Calculated properties

rhombohedral CdLa₂SiO₆ (R-3, no. 148) by DFT (PBEsol) -> calculated smallest direct gap 4.137 eV
tetragonal Bi₃S₃O₂ (I4/mmm, no. 139), +1.6% (001) biaxial strain by DSH -> calculated smallest direct gap 0.794 eV
monoclinic MgZn₂SSe₂ (Cm, no. 8), in the CdZn₂SSe₂ lattice by DFT (r2SCAN) -> calculated smallest direct gap 2.297 eV
orthorhombic CdTiO₃ (Cmc2₁, no. 36) by DFT (r2SCAN) -> calculated smallest direct gap 2.605 eV [measured: CdTiO3 (Pnma): band gap 2.8 eV (powder, diffuse reflectance)]
monoclinic In₂Br₄ICl (Cm, no. 8), in the Sc₂Br₄ICl lattice by rVV10 -> calculated smallest direct gap 1.833 eV
trigonal NaSrLaBr₆ (P3, no. 143) by DD-RSH-CAM -> calculated smallest direct gap 6.441 eV
trigonal MgCd₃Hg₂Te₆ (P3m1, no. 156) by DFT (PBEsol) (remark: doubtful: the gap is so narrow that the bands may be crossed or inverted) -> calculated smallest direct gap 0.126 eV
hexagonal AgCuGa₂O₄ (P-6m2, no. 187) by RS-DDH -> calculated smallest direct gap 3.252 eV
orthorhombic SrSc₂O₄ (Cmcm, no. 63) by DFT (LDA) -> calculated smallest direct gap 2.739 eV
tetragonal MgCdSi₂P₄ (I-4, no. 82) by hybrid DFT (HSE06) -> calculated smallest direct gap 2.111 eV
TlCdRhF6 (P312) by rMS-RPBEl -> calculated smallest direct gap 2.456 eV
rhombohedral Sb₂ScAlO₆ (R3m, no. 160) by revPBE0 -> calculated smallest direct gap 5.238 eV